1. A15 Cr$_3$Pt: SevenNet-0 (machine-learned potential) ΔH$_f$ -0.1 eV/atom
2. Nb-W-Mo compound NbW$_4$Mo in #35, (100) facet, 9.5 Å film: PBEsol specific surface energy 4.0 J/m²
3. Ir-Al compound Ir$_5$Al in #65, substitutional platinum on the iridium site (Pt$_{Ir}$) (site 1 of 3), 1 in 30: r2SCAN lattice constant a 3.842 Å, cell parameter along the b axis 11.61 Å, unit cell dimension c 3.807 Å, average bond length at the dopant site (12 nearest neighbors) 2.741 Å, relative variation of the volume per atom 0.201 %
4. TiV6Mo5 in Cmmm: PET-OMat-S (machine-learned potential) (remark: without LO-TO splitting) highest-frequency Γ mode without LO–TO splitting 286 cm^-1
5. lanthanum palladium copper germanide (La$_2$PdCuGe$_2$) in #187, neutral vacant germanium site (Va$_{Ge}$) (next to 3 Pd), 24-atom cell, from the pure elements: PBEsol (remark: doubtful: the cell's symmetry or starting geometry may have kept it from a lower structure) ΔE$_f$ 2.5 eV
6. wolframite-type GaTaO4 in P2/c, Pt substituting for Ga, 1 in 4: LDA (remark: doubtful: the moment doesn't fit the electron count, so bands are partly filled on this k-mesh) total spin magnetic moment of the cell 0.627 μ_B, highest spin moment of any atom 0.325 μ_B
7. scandium manganese iron carbide (ScMnFe$_2$C) in #123, substitutional silicon on the carbon site (Si$_{C}$), 1 in 8: HSE06 density of states N(E) averaged over approximately E$_F$ ± 0.4 eV 0.320 states/eV per atom, degree of spin polarisation around E$_F$ -30.31 %, total spin magnetic moment of the cell 36.82 μ_B, highest spin moment of any atom 3.657 μ_B
8. LaAuGaAl2, (100) film, about 9 Å thick ({100} on the underlying tetragonal axes), with Zn for the outermost Al: HSE12s density of states N(E) averaged over approximately E$_F$ ± 0.2 eV 0.473 states/eV per atom
9. In$_7$GaAs$_7$Sb in #8, neutral vacant indium site (Va$_{In}$) (site 4 of 5), 32-atom cell, from the pure elements: HSE06 (remark: doubtful: it includes the strain energy of another functional's geometry) ΔE$_f$ 4.0 eV
10. Sc$_3$SeS$_2$ in #71, (001) facet, 11.1 Å film: r2SCAN+SOC density of states N(E) averaged over approximately E$_F$ ± 0.2 eV 0.556 states/eV per atom
11. Sr-Pt-Zn-Ga compound Sr$_2$PtZn$_3$Ga$_4$ in #115, neutral platinum-on-zinc antisite (Pt$_{Zn}$) (5-fold site), 30-atom cell: BEEF-vdW density of states N(E) averaged over approximately E$_F$ ± 0.4 eV 0.438 states/eV per atom
12. Pd-Au-In compound PdAu$_{14}$In in #38: AM05 density of states N(E) averaged over approximately E$_F$ ± 0.4 eV 0.284 states/eV per atom
13. Nb-Pd-Au compound Nb$_5$Pd$_4$Au in #123, (110) facet, 3.9 Å film: HISS vacuum work function 4.1 eV
14. Ba$_3$SiI$_2$ in #70: r2SCAN V/N 45 Å3/atom; vs expt.: volume 43.50 Å³/atom (diffraction)
15. orthorhombic VIr, (100) facet, 8.6 Å film: PBEsol density of states N(E) averaged over approximately E$_F$ ± 0.2 eV 1.242 states/eV per atom
16. Mg-Zr-In compound MgZr$_5$In$_6$ in #2, substitutional scandium on the zirconium site (Sc$_{Zr}$) (next to 8 In, 1 Mg and 3 Zr), 1 in 10: PBEsol density of states N(E) averaged over approximately E$_F$ ± 0.4 eV 0.614 states/eV per atom